Calculated properties

PET-OMAD-S (machine-learned potential) gives AlB2-type ZrB2 (space group P6/mmm) (at 7.5 GPa) a bulk modulus of 243 GPa. Experiment gives ZrB2 (P6/mmm) at ambient pressure a bulk modulus of 218 GPa. DFT (PBE) gives B2 CaPd a bulk modulus of 56 GPa. r2SCAN meta-GGA predicts that tetragonal MgCd2Se3 (space group I-4m2, No. 119) has a hole mass (harmonic mean over directions) of 0.350 m_e. DFT-LDA predicts that B2AsSb (space group R3m) (-1.5% uniaxial strain along [0001]) has a mean electron mass of 0.30 electron masses. GFN1-xTB (tight binding) predicts that lonsdaleite-type Sn has a volume of 34.5 Å³ per atom. Experimentally, Sn (I41/amd) has a volume of 27.06 Å³/atom (298 K, diffraction). DFT (PBEsol) gives trigonal ordered Ga0.5Al0.5N (space group P3m1, No. 156) ((11-20)-plane biaxial strain: +2%) a lattice constant a of 3.187 Å, a lattice constant c of 5.202 Å, a density of 4.600 g/cm³, a mean distance to the nearest neighbour of 1.927 Å, a shortest distance from Ga to its first shell of neighbours of 1.948 Å and a longest distance from Ga to its first shell of neighbours of 1.989 Å. DFT (PBEsol) gives cubic RbH (space group Fm-3m, No. 225) (at the lattice parameters of KH) a calculated smallest direct gap of 2.494 eV. PBE+D3(BJ) gives rutile MgF2 (space group P42/mnm, No. 136) (uniaxial strain ∥ [001]: +2%, transverse dimensions constant) a mean electron mass of 0.53 electron masses. DFT (PBE) predicts that trigonal In2ScN3 (space group P-3m1, No. 164) has a hole mass (harmonic mean over directions) of 0.425 m_e. r2SCAN meta-GGA gives rhombohedral CuAlTe2 (space group R-3m, No. 166) a shear modulus (Hill average) of 12.42 GPa, a Young's modulus (Hill average) of 34.34 GPa, an elastic constant C11 of 70.59 GPa, an elastic constant C12 of 22.76 GPa and an elastic constant C13 of 25.95 GPa. DFT (PBEsol) predicts that tetragonal PtAg (space group P4/mmm, No. 123) has an elastic Debye temperature of 236.8 K. DFT (PBEsol) gives antifluorite Li2Te (space group Fm-3m, No. 225) a mean electron mass of 0.35 electron masses.